Computed values

trigonal Rb4GaVF12 (P-3m1) (+3% uniaxial strain along [0001]) was studied in PET-MAD-S 1.6 (machine-learned potential), where its cell volume per atom equals 16.8 Å³ per atom.
As measured, unstrained SiO2 (P3121) has a volume of 12.58 Å³/atom (diffraction). SiO2 (C2) (-1% biaxial strain in the (001) plane) was studied in CHGNet 0.3.0+D3(BJ) (machine-learned potential), where its cell volume per atom equals 16.9 Å³ per atom.
orthorhombic AuAg12In3 (Pmmm) (+1.6% uniaxial strain along [010]) was studied in DFT-PBEsol, where its cell volume per atom equals 17.5 Å³ per atom.
orthorhombic Cd2ZnO3 (Imm2) was studied in SevenNet-0+D3(BJ) (machine-learned potential), where its cell volume per atom equals 15.0 Å³ per atom.
tetragonal Pt6PbSb (P4/mmm) (-0.75% uniaxial strain along [110]) was studied in PET-OMat-S (machine-learned potential), where its cell volume per atom equals 17.3 Å³ per atom.
Experiment gives MgTe (P63mc) a volume of 32.42 Å³/atom (diffraction). Within CHGNet 0.3.0+D3(BJ) (machine-learned potential), cubic MgTe (F-43m) is found to have a cell volume per atom of 32.9 Å³ per atom.
Within PET-MAD-S 1.6 (machine-learned potential), Li2SbNbO6 (R-3) is found to have a cell volume per atom of 10.5 Å³ per atom.
tetragonal TiNbCo6 (P4/mmm) was studied in DFT (LDA), where its cell volume per atom equals 10.9 Å³ per atom.
Within DFT-PBEsol, Sb3Ga2PAs4 (R3m) (remark: doubtful: the cells may differ in a second way, such as a distortion that only some of them made, so their differences needn't come from the stated change) is found to have a cell volume per atom of 23.7 Å³ per atom.
When Ta (P-421m) is measured, the volume is 18.44 Å³/atom (295 K, diffraction). face-centered cubic Ta was studied in PET-OMat-S (machine-learned potential), where its cell volume per atom equals 18.9 Å³ per atom.
Measurements on FeNi (P4/mmm) find a volume of 11.49 Å³/atom (diffraction). L10 FeNi was studied in LAK, where its cell volume per atom equals 11.9 Å³ per atom.
Within DFT-PBE, tetragonal SiIn (I-4m2) is found to have a cell volume per atom of 21.6 Å³ per atom.
orthorhombic ordered SnZr0.5Ti0.5O3 (Pmm2) (+3% uniaxial strain along [001]) was studied in MACE-MPA-0 (machine-learned potential), where its cell volume per atom equals 15.3 Å³ per atom.
Within SevenNet-l3i5 (machine-learned potential), tetragonal MnCoS (P4/nmm) is found to have a cell volume per atom of 13.6 Å³ per atom.
When SnSb (Fm-3m) is measured, the volume is 28.79 Å³/atom (diffraction). Within vdW-DF-C09, NaCl-type SnSb is found to have a cell volume per atom of 29.0 Å³ per atom.
When LaMnSi2 (Cmcm) is measured, the volume is 18.86 Å³/atom (293 K, diffraction). LaMnSi2 (Cmcm) was studied in DFT-PBE, where its cell volume per atom equals 18.6 Å³ per atom.